Simulation summary

Formula	Space group	System	Method	Remark	Result	experiment
AlNbO6Pb2	P4/mmm, tetragonal	-	PBE	-	hole effective mass (harmonic mean over directions) 0.452 mₑ	-
cubic perovskite BaO3Zr	-	+2% (110) biaxial strain, out-of-plane dimension fixed	PBEsol	without LO-TO splitting	highest Γ-point phonon frequency 465 cm-1	unstrained BaO3Zr (cubic perovskite, Pm-3m): highest zone-centre phonon 516 cm⁻¹ (single crystal, infrared reflectivity with Kramers-Kronig analysis)
Co2Cl3Br3	-	sheet	HSE06	-	calculated energy band gap 2.9 eV	-
Ni2Cu3Al5	P4/mmm	-	SevenNet-l3i5 (machine-learned potential)	doubtful: it relaxed to a cell whose proportions differ from the given one's by over 8%	wavenumber of the lowest-lying optical phonon at the Brillouin zone centre (negative if imaginary) 51.71 cm-1	-
O4VW	P21/c, monoclinic	without spin polarization	r2SCAN	-	calculated energy band gap 0.0 eV	-
Mg2IBr3	-	sheet	PBE0@PBE	-	calculated energy band gap 5.3 eV	-
CoPtRu2Si4	Pm, monoclinic	-	PBEsol	-	magnetic moment per atom 0.0 μB per atom	-
BSi2Ti6	P-62m, hexagonal	+1.6% isotropic strain within the (0001) plane	PBEsol	-	mean atomic volume 15 Å³ per atom	unstrained BSi2Ti6 (P-62m): volume 14.86 Å³/atom (diffraction)
S2Si	P42/nmc, tetragonal	with the lattice vectors of GeS2	PET-MAD-S 1.6+D3(BJ) (machine-learned potential)	without LO-TO splitting	highest Γ-point phonon frequency 609 cm-1	unstrained S2Si (bulk chain structure of edge-sharing tetrahedra, Ibam): highest zone-centre phonon 630 cm⁻¹ (Raman)
BeZn3S4	P3m1	-1% biaxial strain in the (11-20) plane	PBEsol+D3	-	electron effective mass 0.21 mₑ	-
Nb2GeAs	P63/mmc	-	PBEsol	-	calculated energy band gap 0.0 eV	-
GaInO6Sc2	R3, rhombohedral	-	LDA	-	mean atomic volume 11 Å³ per atom	-
ordered In0.5Al0.5N	P3m1, trigonal	uniaxial strain ε = -1.5% along [0001]	PBE	-	mean atomic volume 13 Å³ per atom	-
CuAu-ordered Ga0.5Al0.5N	-	uniaxial strain ε = +3% along [001]	PET-MAD-S 1.6+D3(BJ) (machine-learned potential)	-	energy relative to the unstrained structure 6.237 meV per atom; uniaxial stress σ (positive in tension) 6.261 GPa	-
InGaAlN3	P3m1	+1.5% biaxial strain in the (0001) plane	GLLB-SC	-	calculated direct gap E_g,dir 1.734 eV	-
TaNbP2	P3m1	-	PBE	doubtful	DOS within ~0.2 eV of E_F 0.418 states/eV per atom	-
GaIn2N3	P3m1, trigonal	-	PBE	-	density 6.449 g/cm³; average nearest-neighbor distance 2.070 Å; a 3.461 Å; unit-cell parameter c 16.94 Å; avg. NN distance at the In site (4 neighbors) 2.157 Å	-
Fe5Co3	Im-3m	+3% biaxial strain in the (111) plane	LDA	-	magnetic moment per atom 2.3 μB per atom	-
trirutile MgO6Sb2	-	+3% isotropic strain within the (001) plane	GLLB-SC	-	calculated direct gap E_g,dir 2.760 eV	unstrained MgO6Sb2 (P42/mnm): optical gap 4.3 eV (powder, optical)
HfN3NbTi	I4mm, tetragonal	uniaxial strain ε = +0.5% along [110]	PBE	-	DOS within ~0.2 eV of E_F 0.386 states/eV per atom	-
NiRu3	Cmc21, orthorhombic	uniaxial strain ε = -1% along [001]	PBE	-	mean atomic volume 13 Å³ per atom	-
TiAs	Fm-3m	-	optB88-vdW	-	mean atomic volume 18 Å³ per atom	-
CdCuO2	P3m1, trigonal	uniaxial strain ε = +1.6% along [0001]	LDA	doubtful	energy relative to the unstrained structure 1.172 meV per atom; uniaxial stress σ (positive in tension) 1.941 GPa	-
As2W	I4/mmm, tetragonal	-	PBE+D3(BJ)	-	formation enthalpy 0.2 eV atom⁻¹	-